At the MACE-MPA-0 (machine-learned potential) level, V5RhGa2 (space group P-4m2) shows a volume per atom of 13.6 A^3/atom. According to r2SCAN+SOC, B2 AlFe has a magnetic moment of 0.39 Bohr magnetons per atom. At the TASK level, ordered Sr0.25Ca0.75Po (space group Pm-3m) shows an effective mass of electrons of 0.38 mₑ. At the rMS-RPBEl level, B20 GeMn shows a N(E) within ~0.2 eV of E_F of 0.341 states/eV per atom, a spin polarization near the Fermi level of -47.44 % and a maximum local spin moment of 2.258 μB. Measurements on it find an ordered moment of 1.81 μB (for Mn, in a model of a helix of constant moment, at 1.8 K, by neutron diffraction, on a powder).